Simulation summary

compound & symmetry & case & theory & remark & ionization potential [eV] & measured \\
\hline
scacchite (MnCl2) & R-3m & sheet, 2 layers & LDA & not the ground state & 6.32 & - \\
SnGeO4 & Cmmm & (0 1 0)-oriented surface, t_film = 13.3 Å & HSE06@PBE & - & 8.81 & - \\
WMoTe4 & Cm & sheet, 2 layers & LDA & doubtful & 4.97 & - \\
WMoS3Se & Cm & nanosheet, 1L & HSE06@PBE & doubtful & 6.04 & - \\
alpha-quartz SiO2 & P3_221 & (0001)-oriented surface, t_film = 10.9 Å & PBEsol & - & 8.38 & SiO2 (amorphous): ionisation energy 9.4 eV \\
MgO & - & film with its surfaces parallel to the (10-10) planes, ≈14-Å-thick layer & PBEsol & - & 5.46 & - \\
rocksalt PbSe & Fm-3m & (1 1 0)-oriented surface, t_film = 4.4 Å & PBEsol & - & 4.82 & - \\
BiSbSe3 & R3m & sheet, 2 layers & PBE+D3(BJ) & doubtful & 5.34 & - \\
Ga2NP & R3m & (11-20)-oriented surface, t_film = 5.3 Å & PBE & - & 5.19 & - \\
γ-GaSe & R3m & sheet, 2 layers & r2SCAN & - & 5.77 & GaSe (P-6m2): ionisation energy 5.4 eV (ultraviolet photoemission in ultrahigh vacuum) \\
orthorhombic PbF2 & - & (0 1 0)-oriented surface, t_film = 3.9 Å & RPBE & - & 6.66 & - \\
AlBN2 & Cm & (010) surface, 4.0 Å film & optB88-vdW & - & 4.97 & - \\
InSb & - & (1 1 0)-oriented surface, t_film = 9.2 Å & PBEsol & - & 4.58 & ionisation energy 4.77 eV (single crystal, (110) face, 300 K, p-type, 5e14 cm-3, photoelectric emission) \\
CdIn2Se4 & I-42m & (1 0 1)-oriented surface, t_film = 5.3 Å & PBEsol & - & 5.88 & - \\
Ga3As2Sb & P3m1 & (11-20)-oriented surface, t_film = 6.2 Å & vdW-DF-cx & - & 4.93 & - \\
AgInSe2 & P4/nmm & (1 0 0)-oriented surface, t_film = 7.9 Å & PBEsol+D3(BJ) & - & 4.65 & - \\
GeSiO4 & Cmmm & (0 1 0)-oriented surface, t_film = 6.1 Å & HSE06@PBE & - & 9.33 & - \\
cubic SrF2 & Fm-3m & (111) surface, 10.0 Å film & HSE06@PBE & - & 9.52 & SrF2 (Fm-3m): ionisation energy 10.96 eV (printed as work function, counted from valence band top) \\
beta-HfNI & - & nanosheet, 2-layer stack & LDA & - & 5.18 & - \\
NaYS2 & R-3m & (11-20)-oriented surface, t_film = 6.0 Å & HSE06@PBE & - & 5.19 & - \\
β-Si3N4 & - & (0001)-oriented surface, t_film = 4.4 Å & BLYP & - & 5.49 & - \\
Janus SnSSe & - & nanosheet, 1L & revTPSS & doubtful & 6.07 & - \\
Cd2ZnS3 & P3m1 & (11-20)-oriented surface, t_film = 4.1 Å & PBE & - & 6.06 & - \\
SnGeSe4 & - & nanosheet & r2SCAN & - & 6.01 & - \\
TiSSe & R3m & sheet, 1 layer & r2SCAN & - & 6.49 & - \\
CdI2-type MgI2 & - & nanosheet, 3-layer stack & PBE+D3 & - & 6.38 & - \\
brookite (TiO2) & - & (0 1 0)-oriented surface, t_film = 13.8 Å & PBEsol & - & 7.79 & TiO2 (anatase, I41/amd): ionisation energy 7.3 eV (valence band maximum relative to vacuum) \\
NaNO2 & Imm2 & (1 1 0)-oriented surface, t_film = 6.1 Å & revTPSS & - & 5.80 & - \\
GeSe & - & nanosheet & LAK & - & 4.51 & - \\
ZrSnO4 & I4_1/amd & (0 0 1)-oriented surface, t_film = 3.4 Å & PBE0@PBE & - & 7.38 & - \\
K2NiF4-type Rb2CdCl4 & - & (1 0 0)-oriented surface, t_film = 10.4 Å & PBE & - & 6.30 & - \\
CdSbS2Cl & Pnma & (0 0 1)-oriented surface, t_film = 19.2 Å & PBE & - & 5.41 & - \\